Formula	Symmetry	Case	Method	Result	measured
MoB	Pnma, orthorhombic	-	DFT-r2SCAN	volume per atom 10.4 Å^3/atom	MoB (I41/amd): volume = 10.23 Å³/atom (diffraction)
SrPbO<sub>2</sub>	Cm, monoclinic	-	r2SCAN+rVV10	net magnetic moment μ 0.00 Bohr magnetons per atom	-
RbWO<sub>3</sub>	Pm-3m, cubic	-	DFT-r2SCAN	volume per atom 12.5 Å^3/atom	-
CdI2-type MgBr<sub>2</sub>	P-3m1, trigonal	-	G0W0 from r2SCAN, before the exciton	theoretical G0W0 band gap without excitonic effects 7.12 eV	-
MnCrSe2	Pnnm	-	DFT-r2SCAN	volume per atom 19.4 Å^3/atom	-
Sr<sub>3</sub>Si<sub>5</sub>	P-62m, hexagonal	-	DFT-PBE	crystallographic density D<sub>x</sub> 3.28 g/cm³; formation energy ΔE<sub>cp</sub> relative to the most competing phases 13 meV per atom; cohesive energy 3.83 eV atom⁻¹; density of states at the Fermi level 0.409 per eV per atom	-
Rb2NbBr4F2	C2/m	-	r2SCAN+rVV10	net magnetic moment μ 0.00 Bohr magnetons per atom	-
La<sub>2</sub>Sm<sub>3</sub>CuBi<sub>3</sub>	P6<sub>3</sub>/mcm, hexagonal	-	DFT-PBEsol	energy to promote an f electron to empty band states (Hubbard-I limit) 5.6 eV	-
RbNaHfF6	P4/nmm	-	DFT-PBEsol	heat of formation -3.41 eV atom⁻¹	-
Tl3TaS4	P-43m	-	HSEsol	volume per atom 34.7 Å^3/atom	Tl3TaS4 (I-43m): volume = 28.20 Å³/atom (diffraction)
NaMg<sub>2</sub>PBr<sub>2</sub>	P-3m1, trigonal	gap: G0W0, wavelength: 589, thickness: 500	r2SCAN+rVV10	theoretical Kane energy E<sub>P</sub> of the lowest direct interband transition 4.77 eV	-
WMn6Ir6	I4/mmm	-	DFT-r2SCAN	crystallographic density D<sub>x</sub> 15.26 g/cm³; formation energy ΔE<sub>cp</sub> relative to the most competing phases 15 meV per atom; cohesive energy 5.81 eV atom⁻¹; density of states at the Fermi level 0.52 per eV per atom	-